Simulation summary

According to r²SCAN+D4, copper zirconium chloride (Cu₂ZrCl₆) (R3̄) has a net magnetic moment of 0.00 μB per atom.
At the r2SCAN meta-GGA level, lanthanum yttrium sulfide (LaYS) (P4/nmm) shows a volume of 28.1 Å³ per atom.
According to r2SCAN meta-GGA, Na3AgO2 (Ibam) has a density of 4.00 g/cm³, an energy above competing phases of -32 meV/atom and a cohesive energy of 3.13 eV/atom.
According to r²SCAN+rVV10, rubidium lithium lead telluride (RbLiPb₂Te₃) (R3m) has a lowest optical vibration at Γ of 35 cm⁻¹ and a highest vibration at Γ, with the longitudinal shift of 348 cm⁻¹.
At the HSE06 hybrid DFT level, K4BeP2 (R-3m) shows a calculated least direct gap of 1.85 eV, a density of 1.67 g/cm³ and an energy above competing phases of -64 meV/atom.
According to r2SCAN meta-GGA, LiMgCd intermetallic (Cmcm) has a net magnetic moment of 0.00 μB per atom.
At the r²SCAN+rVV10 level, Sr2PtGaGe2 (P-6m2) shows a volume of 24.4 Å³ per atom.
According to a learned potential, harmonic, on a structure that the potential relaxed and DFT didn't, KSbF₆ (P312) has a lowest optical phonon at Γ (negative if imaginary) by a learned potential of 36 cm⁻¹, a highest phonon at Γ without the LO shift by a learned potential of 677 cm⁻¹, a lowest phonon among the waves that double the cell (negative if imaginary) by a learned potential of -8 cm⁻¹ and a top of the phonon spectrum by a learned potential of 717 cm⁻¹.
At the linear response in PBEsol level, Pd5GaBi (P4/mmm) shows an electron-phonon coupling λ of 0.15.
According to r2SCAN meta-GGA, potassium niobium oxide (KNb₅O₁₃) (Pbcm) has a volume of 13.6 Å³ per atom. Experiment gives it a volume of 13.42 Å³/atom (150 K, diffraction).
According to r²SCAN with spin-orbit coupling, PbMgZn2Te4 (R3m) has a linear coefficient of the valence edge's spin splitting in r2SCAN of 1.47 eV Å and a valley splitting of the valence edge in r2SCAN of 0.000 meV.
According to HSE06 hybrid DFT, BN9 (R3) has a calculated least direct gap of 5.13 eV.
At the perturbation theory for the dielectric response (r²SCAN) level, K₂Sc₂Se₃S (P2₁/m) shows an electronic permittivity behind the polarons of 5.69.
At the r2SCAN meta-GGA level, rubidium niobium sulfide (RbNb₃S₆) (P3̄m1) (remark: the magnetic order is undecided) shows a net magnetic moment of 0.02 μB per atom.
At the r2SCAN meta-GGA level, NaLiB₁₂C₂ (Pm) shows a formation energy of -0.19 eV per atom.
At the r²SCAN+rVV10 level, Li3Pd2Br7 (P-1) shows a formation energy of -1.00 eV per atom.
According to r²SCAN+rVV10, NaSrPt₂ intermetallic (P6̄m2) has a spin polarisation of the current, negative for the minority spin of 0.0 %, a root-mean-square Fermi velocity of 6.48 10⁵ m/s, a lowest plasma frequency of any direction of 0.98 eV, a resistivity times mean free path of 22.9 10⁻¹⁶ Ω m², a resistivity times mean free path, along the best axis of 8.1 10⁻¹⁶ Ω m² and a resistivity times mean free path, along the worst axis of 257.5 10⁻¹⁶ Ω m².
At the r2SCAN meta-GGA level, strontium nickel copper arsenide (SrNiCuAs₂) (I4̄m2) shows a volume of 18.4 Å³ per atom.
At the r²SCAN+D4 level, ScOBr (Pmmn) shows a formation energy of -3.08 eV per atom.
According to r2SCAN meta-GGA, lead sulfide (PbS) (Cmcm) has a volume of 26.7 Å³ per atom. Experimentally, PbS (Fm-3m) has a volume of 25.98 Å³/atom (200 K, diffraction).
According to r²SCAN+rVV10, CsLiBrCl (P4/nmm) has a formation energy of -2.05 eV per atom.
According to a thermal average over PBEsol's bands (fitted to HSE06's), cesium potassium antimonide (Cs₂KSb) (F4̄3m) (carriers: electrons) has an electrons' conductivity mass of 0.19 mₑ.
At the r2SCAN meta-GGA level, Hf2ZrGeO8 (I-42m) shows a highest zone-centre line's slope with pressure of 3.20 cm⁻¹ per GPa, a highest zone-centre line's Grüneisen parameter of 0.92, a highest Raman-active line's slope with pressure of 3.20 cm⁻¹ per GPa, a least Grüneisen parameter of a zone-centre line above 50 cm⁻¹ of 0.40, a bulk modulus under hydrostatic pressure of 222 GPa and a highest vibration at Γ, without the longitudinal shift of 768 cm⁻¹.
At the r2SCAN meta-GGA level, copper beryllium aluminum telluride (CuBeAlTe₃) (I4̄2d) shows a net magnetic moment of 0.00 μB per atom.